Within GGA-PBEsol, tantala (Ta2O5) in Pmm2, No. 25 (-3.6% [010] uniaxial strain) is found to have a hole effective mass m_h* harmonically averaged over directions of 1.842 mₑ, an E_strain of 13.31 meV atom⁻¹ and a uniaxial stress (+ tensile, − compressive) of -9.905 GPa. Within AM05, Li3AuB4C4 in P2/m (on the lattice of Li3AgB4C4) is found to have a N(E) within ~0.4 eV of E_F of 0.055 states/eV per atom. Within GGA-PBE, Br3Cl3Cs2Ge2 in P-4m2, No. 115 (0.5 GPa) is found to have a cell parameter a of 5.456 Å, a lattice parameter c of 10.88 Å, a volumetric mass density of 3.882 g cm⁻³, a mean distance to the closest neighbouring atom of 2.927 Å, a minimum first-shell coordination distance d_min of Cs of 3.792 Å and a maximum distance from Cs to its first-shell neighbors of 3.913 Å. Mg2STe3Zn2 in Pmm2, No. 25 was studied in HSE06@PBE, where its calculated bandgap energy equals 1.9 eV. Si2N2O in Cmc21 (+2% uniaxial strain along [001]) was studied in GGA-PBEsol, where its V/N equals 12 A^3/atom. When unstrained Si2N2O (Cmc21) is measured, the volume is 11.70 Å³/atom (diffraction). Within GGA-PBEsol, C2HfY in R-3m, No. 166 is found to have a volumetric mass density of 8.739 g cm⁻³, a mean distance to the closest neighbouring atom of 2.362 Å, a cell parameter a of 3.373 Å, a lattice parameter c of 16.86 Å and an average distance from the Hf site to its 6 nearest neighbors of 2.320 Å. Within MS2, a two-dimensional structure of Cl2P2TiZr (remark: doubtful) is found to have an electron affinity χ of 4.8 eV. Within PBE+U, Mn5Na7O12 in C2, No. 5 is found to have a largest local magnetic moment (spin contribution) of 4.010 μB. rock-salt TiN in Fm-3m was studied in GGA-PBE, where its ΔH_f equals -1.7 eV/atom. In experiments on it, the formation enthalpy is -80.5 kcal/mol (face-centred cubic). Within GGA-PBE, CoSnS3 in R3c (spins ferromagnetic) is found to have a cell parameter a of 6.222 Å, a lattice parameter c of 16.43 Å, a volumetric mass density of 4.952 g cm⁻³ and a mean distance to the closest neighbouring atom of 2.364 Å. Within WC, Ag2As2Sr in P4/nmm, No. 129 is found to have a N(E) within ~0.2 eV of E_F of 0.303 states/eV per atom. Mn2Ni5Pt in Pmmm, No. 47 was studied in PET-OMat-S (machine-learned potential), where its B_0 equals 175 GPa. Within PET-OMat-S (machine-learned potential), rutile VO2 in P42/mnm (+1.2% biaxial strain in the (110) plane) (remark: doubtful: it relaxed to a cell whose proportions differ from the given one's by over 8%) is found to have a V/N of 11 A^3/atom. As measured, unstrained VO2 (P42/mnm) has a volume of 9.77 Å³/atom (diffraction). hcp ruthenium metal (ε_biax = -1.2% in the (11-20) plane) was studied in GGA-PBEsol, where its N(E) within ~0.2 eV of E_F equals 0.769 states/eV per atom, its average electron speed at the Fermi level equals 6.727 10⁵ m/s, its E_strain equals 9.426 meV atom⁻¹ and its average in-plane stress (tensile positive) equals -9.344 GPa. PtTe2 in P-3m1 was studied in vdW-DF2 (remark: doubtful: it relaxed to a cell whose proportions differ from the given one's by over 8%), where its V/N equals 31 A^3/atom. As measured, PtTe2 (P-3m1) has a volume of 24.43 Å³/atom (diffraction). Within GGA-PBE, rock-salt NbC in Fm-3m is found to have a B_0 of 302 GPa. Experiment gives it a bulk modulus of 307 GPa (initial value from lattice parameter compression, shock-based marker pressure scale, high-pressure X-ray diffraction).